Computed values

| compound | space group | case | functional | result | lab value |
|---|---|---|---|---|---|
| A-La₂O₃ | - | (0001) plane strained biaxially by -3% | PET-MAD-S 1.6+D3(BJ) (machine-learned potential) | volume 15.7 A^3/atom | unstrained La2O3 (Ia-3): volume 18.62 Å³/atom (diffraction) |
| antifluorite Na2Se | Fm-3m | -2% uniaxial strain along [001] | HSE06@PBE | calculated direct gap Eg,dir 2.853 eV | - |
| beta-GaN | - | (001) plane strained biaxially by -0.75% | DFT-PBE | volume 11.7 A^3/atom | unstrained GaN (P63mc): volume 11.52 Å³/atom (diffraction) |
| rhombohedral Cr2Se3 | R-3 | +2.4% biaxial strain in the (0001) plane, other dimensions held | DFT-PBE | average nearest-neighbor distance 2.560 Å; distance from chromium to the closest atom in its first coordination shell 2.555 Å; maximum first-shell bond length around chromium 2.586 Å | - |
| delafossite CuYO2 | R-3m | - | DFT-PBEsol | volume 15.0 A^3/atom | - |
| TaNbSe₅ | P1, No. 1 | - | DFT-r2SCAN | formation enthalpy -0.61 eV/atom | - |
| Mn2CoNi | P2/m | - | DFT-PBEsol | electronic DOS in a window of about ±0.2 eV centered on the Fermi energy 1.613 states/eV per atom; ⟨vF⟩ 2.531 10⁵ m/s | - |
| InAl₂P₂As | I4̄m2, No. 119 | - | DFT-PBE | calculated direct gap Eg,dir 1.767 eV | - |